{"compound": "fluorite calcium fluoride", "system": "2.5 GPa", "method": "PBEsol+D3(BJ)", "calculated E_g^dir [eV]": 7.767, "measured": "CaF2 (Fm-3m) at ambient pressure: smallest direct gap = 12.1 eV (far-UV reflectance)"}
{"compound": "diamond-cubic germanium", "space_group": "Fd3̄m", "system": "8 GPa", "method": "GGA-PBEsol", "a [Å]": 5.513, "mass per unit volume [g/cm³]": 5.760, "average nearest-neighbor distance [Å]": 2.387, "measured": "Ge (diamond, Fd-3m) at ambient pressure: density = 5.3 g/cm³ (300 K); Ge (fcc lattice, Fd-3m) at ambient pressure: a = 5.657 Å"}